selenium atom replacing zirconium in a free-standing 1T-ZrSe2 monolayer | r²SCAN+rVV10 (remark: the carrier is lower when delocalised; one charge is never the lowest in HSE06 (negative U); such values missed their lab check) | transition level above valence band (0/-1): 1.22 eV | transition level below conduction band (0/-1): -0.38 eV | transition level relative to the vacuum level (0/-1): -4.77 eV | transition level above valence band (-1/-2): 0.95 eV | transition level below conduction band (-1/-2): -0.11 eV | transition level relative to the vacuum level (-1/-2): -5.04 eV
wurtzite Al0.67Sc0.33N with Ga on 8.33% of the cation sites, (0001) film at -3% biaxial strain, one quasi-random Al28Sc16Ga4N48 cell | r²SCAN+rVV10 | effective coordination number of N: 3.8 | mean bond length of N: 1.929 Å
In-substituted anatase TiO2 with 2 In on the Ti sublattice and 1 vacancy on the O sublattice per 16 f.u., lowest arrangement found, stress-free, space group Pm, the ideal anatase cell's axes a ≤ b, single domain at 0 K and fixed strain | r²SCAN+rVV10 with PBEsol's Born charges and ε∞ (remark: this method missed its lab check) | mean static permittivity: 44.5 | static permittivity along a: 42.4 | static permittivity along b: 67.7 | static permittivity along c: 23.3
gas-phase reaction WHF3 → WF2 + HF | r²SCAN-D4//PBE0-D3(BJ) (remark: not checked against measurements; spin-orbit coupling is treated only roughly; a ground state's spin is unsure) | reaction enthalpy at 298 K: 296.0 kJ/mol
hydroxylated anatase TiO2(001), with 4.7 terminal OH per nm², surface Ti atom (bonded to 4 O, and to S of the adsorbate; 1.5 Å below the adsorbate-free surface's top heavy atom) beside the adsorbed product of the step OH* + EtSH → SEt* + H2O, coverage 0.78 per nm² | r²SCAN ΔSCF on r²SCAN+rVV10 geometries (remark: its lab check passed, but had no case like this; the real surface's full reconstruction is left out; its calibration, in a metal, may not carry over; the product may have lower forms; less sure for a transition metal in a compound) | core-level Ti 2p3/2 binding energy (from the vacuum level of the adsorbate-free surface, calibrated to one measured line): 462.80 eV
Ru monomer at an A step (square microfacet) on Ru(0001), with Mg at every third edge site | DFT (PBEsol) (remark: the same calculation in r2SCAN+rVV10 missed its lab check on barriers; the adatom is metastable, as it's lower once it enters or rearranges the surface; the added element's arrangement is assumed) | hopping barrier on the upper terrace: 0.897 eV | hopping barrier along the step's foot: 1.790 eV | barrier for descending the step by a hop, from its upper edge: 1.066 eV | Ehrlich-Schwoebel barrier by a hop (descent saddle less terrace saddle): 0.504 eV | barrier for descending the step by exchange, from its upper edge: 0.547 eV | Ehrlich-Schwoebel barrier by exchange (descent saddle less terrace saddle): -0.016 eV
tetragonal (P42/nmc) HfO2 with Al on 12.5% of the cation sites and compensating vacancies on 3.12% of the O sites, with the dopants filling adjacent cation planes in turn, normal to the polar phase's a axis, Hf28Al4O62 cell at its equilibrium lattice parameters | DFT (LDA) (remark: the same calculation in r2SCAN+rVV10 missed its lab check; the tetragonal cell is distorted, and is tetragonal only on average) | energy relative to the polar Pca21 phase: -0.8 meV per formula unit
the aqueous oxidation of the Si-H bond of Si(GeH3)2(SiH3)-H (a cluster model of SiGe) by HO2⁻, 3 further explicit waters, etchant at 1 mol/L, multistep oxidation | ωB97M-V/SMD//B3LYP-D4 (remark: this method missed its lab check; probably too high, as this functional overestimates saddles with a long O-O bond) | electronic energy of the second transition state relative to the separated reactants (H-O forms, Si-H breaks and O-O breaks): 42.9 kJ/mol
a-SiO2 slab with 4.1 surface OH per nm², reaction O-H* + HfCl4 → O-HfCl3* + HCl at a full inhibitor layer of butanoic acid (bound by nPrCOOH + OH* → C4H7O2* + H2O; 3.4 per nm²), 10 Pa gas pressure, 1.45 nm² cell | transition-state theory on rev-vdW-DF2//r²SCAN+rVV10 (remark: not checked against measurements; from a constrained structure, not a true saddle; one patch of a glass that a learned potential made; the slab has a lower form; with estimated vibrations) | log10 of the net rate per site in s⁻¹, ignoring competing reactions (150 °C): -10.4 | log10 of the net rate per site in s⁻¹, ignoring competing reactions (250 °C): -6.7 | log10 of the net rate per site in s⁻¹, ignoring competing reactions (350 °C): -5.7
HfIr3 (Pm-3m) | DFT (r2SCAN) | lattice constant a: 3.942 Å [experiment: a = 3.935 Å (diffraction)]
first transition state in the aqueous cleavage of the Si-B bond of SiH2(OH)-BH3⁻ (a cluster model of boron-doped silicon) by HF2⁻, 3 further explicit waters, etchant at 1 mol/L, direct path with no adduct; at this point: H transfer | B3LYP-D4/C-PCM (remark: continuum solvation is poor at so high a charge) | Si-B distance (bond to the leaving group): 2.004 Å | magnitude of the imaginary frequency: 284 cm-1
S-loss channel forming CrS2⁻ in DEA to gaseous CrS3 | B2GP-PLYP-D3(BJ)//ωB97X-D3(BJ) (remark: not checked against measurements) | thermochemical threshold energy at 0 K: -0.30 eV
gaseous Mo(OH)3, name: trihydroxomolybdenum | r²SCAN-D4//ωB97X-D3(BJ) (remark: the doublet is spin-contaminated, so the true gap may differ much) | electronic energy of the doublet relative to the quartet: 0.53 eV
SiH3Cl* dissociation to SiH2Cl* + H* on the NiSi(111) surface exposing both Ni and Si | RPBE//rev-vdW-DF2 (remark: not checked against measurements) | reaction energy (each species adsorbed separately): -1.21 eV
W (110), bare, tetrakis(dimethylamido)hafnium adsorbed on a full inhibitor layer of methanethiol (bound by MeSH → CH3S* + ½ H2; 8.1 per nm²), less one molecule per cell,, surface cell area 1.48 nm² | transition-state theory on rev-vdW-DF2//r²SCAN+rVV10 (remark: not checked against measurements; the reference layer relaxed to a lower form; with estimated vibrations) | log10 of the rate constant of molecular desorption in s⁻¹ (150 °C): 12.5
a-InGaZnO (In:Ga:Zn = 1:1:2), Zn atom (bonded to 4 O; 3.91 Å from the defect) at an O vacancy holding one H (charge +1; as H on metal; the missing O was bonded to 1 In, 1 Ga and 2 Zn; nearest metals Zn at 1.6 Å, In at 2.0 Å, Ga at 2.5 Å, Zn at 3.1 Å and Zn at 3.3 Å) | LAK on r²SCAN geometries (remark: such values missed their lab check; a learned potential made the glass; includes a lasting rearrangement of the glass) | quadrupole coupling C_Q of ⁶⁷Zn: -12.6 MHz
TiN(111) with a mixed O/OH termination (O:OH = 2:1) filling all sites of the next N layer, Cl atom (bonded to Zr; accepting an H bond from O; one of 4 alike) of intact adsorbed ZrCl4, θ = 1.08 nm⁻² | r²SCAN ΔSCF on r²SCAN+rVV10 geometries (remark: its lab check passed, but had no case like this; an idealized termination) | core-level Cl 2p3/2 binding energy (from the Fermi level, calibrated to one measured line): 198.54 eV
hydrogen-covered Si0.5Ge0.5 (001) surface with 2×1 periodicity, apart from the reaction site, reaction SiHCl3(g) → SiHCl2* + Cl* (dissociative adsorption) at the two atoms of one dimer (bare Si and bare Si), 2.46 nm² supercell | transition-state theory on rev-vdW-DF2//r²SCAN+rVV10 (remark: r2SCAN+rVV10 missed its lab check on barriers; one random arrangement of the alloy) | log10 of the rate constant of crossing the barrier in s⁻¹ (from the adsorbed state, 800 °C): 10.5 | log10 of the rate constant of crossing the barrier in s⁻¹ (from the adsorbed state, 1000 °C): 10.7
InGaZnO4 (P2/m), Li on Zn's site next to interstitial H, Ga and Zn ordered in rows, charge 0 | DFT (r2SCAN) (remark: such values missed their lab check, which had only other elements) | initial-state Zn 2p binding-energy shift from the perfect crystal (one atom 3.7 Å from the defect's centre): -0.12 eV | initial-state Ga 2p binding-energy shift from the perfect crystal (one atom 3.8 Å from the defect's centre): -0.16 eV
Ti2AlC (titanium aluminum carbide) (P6_3/mmc), H(i) defect, alternative low-energy configuration, H coordinated to 3 Al and 2 Ti, 1.76 Å from the closest Al site of the defect-free lattice | r²SCAN+rVV10 on rescaled r²SCAN geometries (remark: not checked against measurements) | relative energy (above r2SCAN's most stable site, which has H next to 1 Al and 3 Ti; without zero-point energy): 0.22 eV
neutral H atom interacting with a neutral B atom in vacuum, lowest electronic state found, classical scattering, repulsive part of the potential, vs. center-of-mass energy | scalar-relativistic Hartree-Fock (remark: not checked against measurements) | momentum-transfer cross section (at 100 eV): 0.359 Å² | momentum-transfer cross section (at 300 eV): 0.109 Å² | momentum-transfer cross section (at 1000 eV): 0.0223 Å²
baddeleyite (zirconia), Ge(Zr) defect, minimum-energy configuration at every charge state | DFT (r2SCAN) (remark: the supercell may bias an open shell's anisotropy; not checked against measurements) | lowest principal value of the elastic dipole (positive if it expands the crystal) (charge +1, Fermi level at the valence band top): -13.8 eV | middle principal value of the elastic dipole (positive if it expands the crystal) (charge +1, Fermi level at the valence band top): -5.3 eV | highest principal value of the elastic dipole (positive if it expands the crystal) (charge +1, Fermi level at the valence band top): -0.3 eV
gaseous SnCl2(NMe2)2⁺, doublet, cation of: dichlorobis(dimethylamido)tin | ωB97X-D3(BJ) | Sn-Cl distance (center to ligand): 2.267 Å | shortest Sn-N distance (center to ligand): 1.955 Å | longest Sn-N distance (center to ligand): 2.158 Å | Cl-Sn-Cl angle: 115 degrees | smallest Cl-Sn-N angle: 98 degrees | largest Cl-Sn-N angle: 118 degrees
wurtzite Al0.67Sc0.33N with B on 16.7% of the cation sites, (0001) film at 0% biaxial strain, one quasi-random Al24Sc16B8N48 cell | r²SCAN+rVV10 (remark: not checked against measurements) | lattice constant a: 3.218 Å | lattice constant c: 4.843 Å